{"compound": "monoclinic CrS", "method": "revPBE", "mean atomic volume [A^3/atom]": 15.9, "lab value": "CrS (P63/mmc): volume = 14.81 Å³/atom (diffraction)"}
{"compound": "orthorhombic La2S3", "space_group": "Pnma, #62", "method": "BLYP", "mean atomic volume [A^3/atom]": 26.7, "lab value": "volume = 25.78 Å³/atom (diffraction)"}
{"compound": "tetragonal LiGdF4", "space_group": "I41/a, #88", "method": "r2SCAN+D4", "mean atomic volume [A^3/atom]": 12.3}
{"compound": "L12 TiRh3", "method": "r2SCAN+D4", "mean atomic volume [A^3/atom]": 13.8, "lab value": "volume = 13.96 Å³/atom (diffraction)"}
{"compound": "chalcopyrite MgSiP2", "method": "RPBE", "mean atomic volume [A^3/atom]": 21.7, "lab value": "volume = 20.65 Å³/atom (diffraction)"}
{"compound": "orthorhombic Ba2YGaTe5", "space_group": "Cmc21, #36", "method": "vdW-DF2", "mean atomic volume [A^3/atom]": 39.4, "lab value": "volume = 34.73 Å³/atom (153 K, diffraction)"}
{"compound": "Ba4Au3Ge20", "space_group": "Pm-3n", "method": "r2SCAN meta-GGA", "mean atomic volume [A^3/atom]": 23.6, "lab value": "volume = 23.32 Å³/atom (diffraction)"}
{"compound": "hexagonal RbSc(SeO3)2", "space_group": "P63mc, #186", "method": "r2SCAN+rVV10", "mean atomic volume [A^3/atom]": 16.2, "lab value": "volume = 16.57 Å³/atom (298 K, diffraction)"}
{"compound": "C15 NbCo2", "method": "HSE06 hybrid DFT", "mean atomic volume [A^3/atom]": 13.7, "lab value": "volume = 12.95 Å³/atom (diffraction)"}
{"compound": "rocksalt TmTe", "system": "4f electrons not frozen in the core", "method": "r2SCAN meta-GGA", "mean atomic volume [A^3/atom]": 30.6, "lab value": "volume = 27.57 Å³/atom (diffraction)"}
{"compound": "AlB2-type TaB2", "space_group": "P6/mmm", "method": "LAK", "mean atomic volume [A^3/atom]": 9.3, "lab value": "volume = 8.81 Å³/atom (diffraction)"}
{"compound": "triclinic Rb2In2(Te4O10)(TeO3)2", "space_group": "P-1, #2", "method": "vdW-DF-cx", "mean atomic volume [A^3/atom]": 17.2, "lab value": "volume = 17.27 Å³/atom (298 K, diffraction)"}